DFT results

LiH [R-3m], Mg substituting for Li, under -2.4% of biaxial strain in the (111) plane, 1 in 27 by PBEsol → lattice constant a 2.747 Å, mean distance from the doped site to its 6 nearest neighbours 1.948 Å, change in volume per atom 0.485 %
MgSb₂(010) surface [P2₁/m], 4.0 Å thick layer by PBEsol → work function 4.26 eV
NiFeSe₂ [P3̄m1] by MACE-MPA-0 (machine-learned potential) → energy of formation -0.16 eV per atom
Ga₂Li₃(0001) surface [R3̄m], 18.4 Å thick layer by r2SCAN (remark: doubtful: it includes the strain energy of another functional's geometry) → surface energy 1.98 J/m²
Sc2InN3 [P-3m1] by PBEsol → energy of formation -1.32 eV per atom
LiNbO3-type MnTiO₃ by PBEsol → largest spin moment on one atom 4.153 μB [measured: ordered moment = 3.9 μB (for Mn, at 2 K, by neutron diffraction)]
LaAgO2 [R-3m] by PBE+D3 (remark: doubtful: it includes the strain energy of another functional's geometry) → energy of formation -2.31 eV per atom
Ni₃Pd₂ [Immm] by PBEsol → lattice constant a 2.628 Å, lattice constant b 3.511 Å, lattice constant c 13.28 Å, density 10.54 g/cm³, mean distance to the nearest neighbour 2.466 Å, shortest distance between two atoms 2.381 Å